{"compound": "Pb₂(VO)₃(SeO₃)₅", "space_group": "Pnma", "method": "BLYP", "remark": "it relaxed far from the starting structure; in its own antiferromagnetic order", "magnetic moment per atom [μB per atom]": 0.00}
{"compound": "Ba5Ta4O15", "space_group": "P-3m1", "system": "on the r2SCAN structure", "experimental value": "band gap 4.5 eV (powder, diffuse reflectance)", "method": "PBEsol with its own U and V", "theoretical band gap [eV]": 4.02}
{"compound": "B1 LiCl", "experimental value": "formation enthalpy -408.4 kJ/mol (cubic, 298 K)", "method": "PBE0", "formation energy from the elements [eV/atom]": -1.96}
{"compound": "B6P", "space_group": "R-3m", "method": "LDA", "average volume per atom [Å^3/atom]": 8.5}